Calculated properties

chalcopyrite magnesium germanium phosphide, +3% biaxial strain in the (001) plane
functional: r2SCAN meta-GGA
hole mass (harmonic mean over directions): 0.293 m_e
median energy of the optical transitions: 4.601 eV
energy relative to the unstrained cell: 9.632 meV/atom
mean in-plane stress, positive in tension: 2.308 GPa

AgKC2 (#131)
functional: HSE06 hybrid DFT
density: 2.705 g/cm³
mean distance to the nearest neighbour: 1.946 Å
lattice constant a: 5.255 Å
mean distance from the K site to its 8 nearest neighbours: 3.301 Å

Bi2Au2AgK2Fr (#12)
functional: DFT (PBEsol)
onset of strong absorption (10 per μm): 1.258 eV
reflectance at 589 nm: 45.53 %
refractive index at 589 nm: 3.825
extinction coefficient at 589 nm: 2.193
refractive index at 193 nm: 1.170
extinction coefficient at 193 nm: 1.384

D019 Co3Mo, -0.5% biaxial strain in the (0001) plane
functional: r2SCAN meta-GGA
net moment: 0.44 μB per atom

LiS2 (Pa-3)
functional: r2SCAN+D4
volume: 18.1 Å³ per atom

MgGeO2 (Cm)
functional: r2SCAN+rVV10
remark: doubtful
mean electron mass: 0.60 electron masses

ScLuH2Br4 (#174)
functional: SevenNet-l3i5+D3(BJ) (machine-learned potential)
volume: 19.8 Å³ per atom

AlCdAgTe3 (#8), -0.8% biaxial strain in the (001) plane
functional: MS0
mean electron mass: 0.11 electron masses

Al2In4P3As3 (#156)
functional: PET-OMAD-S (machine-learned potential)
shear modulus (Hill average): 29.50 GPa
Young's modulus (Hill average): 76.62 GPa
elastic constant C11: 108.9 GPa
elastic constant C12: 44.13 GPa
elastic constant C13: 36.35 GPa
elastic constant C33: 119.0 GPa

delta-Pd2Al3 (P-3m1)
functional: r2SCAN meta-GGA
bulk modulus: 141 GPa

NiTa2Cl12 (P-1), -3.6% uniaxial strain along [100], other dimensions held
functional: r2SCAN+rVV10
remark: doubtful
mean electron mass: 3.64 electron masses

CoMnTi6 (#139)
functional: SevenNet-0 (machine-learned potential)
elastic constant C44: 35.23 GPa
Poisson's ratio (Hill average): 0.395
longitudinal speed of sound in a polycrystal: 5.216 km/s
transverse speed of sound in a polycrystal: 2.172 km/s
elastic Debye temperature: 292.7 K

Co4Si (#87), spins up-up-down
functional: LDA (VWN)
largest spin moment on one atom: 0.000 μB

Cu5Ni (#65), at 5 GPa
functional: r2SCAN meta-GGA
volume: 10.9 Å³ per atom

Au3LaO4 (#223)
functional: HSE06 hybrid DFT
volume: 14.6 Å³ per atom

Hf4Mn2Ir4NiPtAl4 (I-42m)
functional: DFT (PBEsol)
density of states within about 0.4 eV of the Fermi level: 0.487 states/eV per atom

Pt2Pd3Cu (P4/mmm)
functional: r2SCAN meta-GGA
energy of formation: -0.06 eV per atom

Fe11Si (#65)
functional: SevenNet-0 (machine-learned potential)
remark: without LO-TO splitting
top optical phonon: 355 cm⁻¹

Mg2CoAl (P63/mmc)
functional: r2SCAN meta-GGA
density of states within about 0.2 eV of the Fermi level: 0.737 states/eV per atom

AlMoF6 (#225)
functional: rMGGAC
net moment: 0.38 μB per atom

C6H16Cu2N2O12 (P-1), at 1 GPa
functional: HSE06+D3(BJ)
volume: 8.7 Å³ per atom
lab value: C6H16Cu2N2O12 (P-1) at ambient pressure: volume 9.22 Å³/atom (293 K, diffraction)

YLu2Au3 (P4/mmm)
functional: HSE06 hybrid DFT
density of states within about 0.2 eV of the Fermi level: 0.415 states/eV per atom

Ta2NbPO10 (Cm)
functional: PET-OMat-S (machine-learned potential)
bulk modulus: 129 GPa

IrMoTiO9 (#99)
functional: HSE06 hybrid DFT
remark: doubtful: the cell isn't fully relaxed
calculated band gap: 0.00 eV